Computed values

cubic cadmium fluoride by PET-OMAD-S (machine-learned potential) => mean atomic volume 13.1 Å3/atom; vs experiment: volume 13.03 Å³/atom (diffraction)
HfZrS$_{3}$Te [P3m1] by r2SCAN+D3(BJ) => calculated energy band gap 0.00 eV
Al$_{4}$BP$_{5}$ [R3m] by optB86b-vdW (remark: doubtful: it includes the strain energy of another functional's geometry) => E$_{form}$ -0.45 eV atom⁻¹
BeHgSi$_{2}$P$_{4}$ [I-4] by TASK => directional harmonic mean hole mass ⟨1/m$_{h}$*⟩⁻¹ 0.298 m_0
SrAuZn$_{2}$Ge [I4mm], constrained to the CaAuZn$_{2}$Ge lattice by PBEsol => ρ$_{0λ}$ along c 12.07 10⁻¹⁶ Ω m²
Sn$_{3}$GeO$_{8}$ [Immm] by optB88-vdW => mean atomic volume 12.0 Å3/atom
Hf$_{3}$SiO$_{8}$ [I-42m] by PBEsol => mean electronic dielectric constant ε$_{∞}$ 4.742, orientationally averaged refractive index in the long-wavelength limit 2.178, n$_{e}$ − n$_{o}$ -0.067
In$_{2}$S$_{2}$Se [Cc] by HSE06 => mean atomic volume 28.6 Å3/atom
MgY2S3 [P-3m1] by PBEsol (remark: doubtful) => ρ$_{0λ}$ along c 143.9 10⁻¹⁶ Ω m²
Ag3AuSe2 [R32] by PET-MAD-S 1.6 (machine-learned potential) => E$_{form}$ -0.10 eV atom⁻¹; vs experiment: Ag3AuSe2 (I4132): formation enthalpy -77 kJ/mol (at 298 K, by galvanic cell measurements)
Tl2ZrBr6 [R-3] by r2SCAN+rVV10 => effective mass of electrons 1.54 m_0
Cs5F4Br [C2/m] by r²SCAN => wavenumber of the lowest-lying optical phonon at the Brillouin zone centre (negative if imaginary) 32.94 cm-1